Calculated properties

La₂InGe₃Al₄ (No. 38) | GGA-PBEsol | volume per atom 21.0 Å³/atom
InGaAl₂N₄ (No. 166), at 10 GPa | GGA-PBEsol | volume per atom 9.3 Å³/atom
NaC₂Se₂ (No. 12) | GGA-PBEsol | volume per atom 24.4 Å³/atom
ZrTa₂Rh₉ (No. 164), +1% uniaxial strain along [11-20] | PET-OMat-S (machine-learned potential) | volume per atom 15.0 Å³/atom
HfTaMo₂C₄ (No. 65) | r²SCAN | volume per atom 11.0 Å³/atom
HfZr₂S₆ (No. 12) | PET-OMat-S+D3(BJ) (machine-learned potential) | volume per atom 21.8 Å³/atom
MoZn₂Ga (No. 123) | PET-OMat-S (machine-learned potential) | volume per atom 14.7 Å³/atom
BaPbF₄ (No. 123) | PET-MAD-S 1.6 (machine-learned potential) | volume per atom 18.6 Å³/atom
NbCo2Ti (Fm-3m) | r²SCAN | volume per atom 14.0 Å³/atom
Cd3MgTe4 (P-4m2) | PET-OMAD-S (machine-learned potential) | volume per atom 34.0 Å³/atom
Eu₂Co₄AsP₃ (No. 38) | HSEsol | volume per atom 14.9 Å³/atom
Mo₆AlSn (No. 200) | r²SCAN | volume per atom 15.9 Å³/atom
Sc₃Rh₂Zn (No. 123) | GGA-PBEsol | volume per atom 16.8 Å³/atom
CaLiPb (I4/mmm) | WC | volume per atom 26.8 Å³/atom [experiment: CaLiPb (P-6m2): volume = 25.73 Å³/atom (293 K, diffraction)]
Ag₂AuTlTiTe₄ (No. 111) | HSE | volume per atom 33.8 Å³/atom
Rh₂Ni₃ (No. 71), -1.5% biaxial strain in the (100) plane | SevenNet-l3i5 (machine-learned potential) | volume per atom 12.2 Å³/atom
NbTa₃ (No. 131) | r2SCAN+SOC | volume per atom 18.5 Å³/atom
HfAu (No. 123) | GGA-PBEsol | volume per atom 18.7 Å³/atom
W₂MoPt (No. 123) | SOGGA | volume per atom 15.2 Å³/atom
YLu₃B₄ (No. 8) | r2SCAN+D3(BJ) | volume per atom 16.7 Å³/atom
Cs2NaCdF6 (Fm-3m), at 4 GPa | LDA | volume per atom 15.3 Å³/atom
In₂GaPSb₂ (No. 156) | GGA-PBEsol | volume per atom 29.4 Å³/atom
CuGaI₄ (No. 82), at 1.5 GPa | r2SCAN-L | volume per atom 33.6 Å³/atom [experiment: CuGaI4 (I-4) at ambient pressure: volume = 35.91 Å³/atom (diffraction)]
BeCu2GeS4 (I-42m) | LDA | volume per atom 16.4 Å³/atom
PdNiGaAl (No. 99) | SCAN | volume per atom 12.9 Å³/atom
Si₅C₃Sn₂ (No. 44) | SevenNet-l3i5 (machine-learned potential) | volume per atom 15.9 Å³/atom
Sc₂IrCu (No. 71) | r2SCAN+SOC | volume per atom 16.7 Å³/atom
Hg₂Zn₃S₂Te₃ (No. 160) | Stillinger-Weber (force field) | volume per atom 26.7 Å³/atom
InB₂N₂P (No. 156) | rVV10 | volume per atom 12.8 Å³/atom
CsGaAsH (No. 156) | r2SCAN+D4 | volume per atom 24.3 Å³/atom
BSeCl (Amm2), +2% uniaxial strain along [010] | r2SCAN+rVV10 | volume per atom 24.5 Å³/atom
In₃GaP₂Sb₂ (No. 25) | GGA-PBEsol | volume per atom 28.3 Å³/atom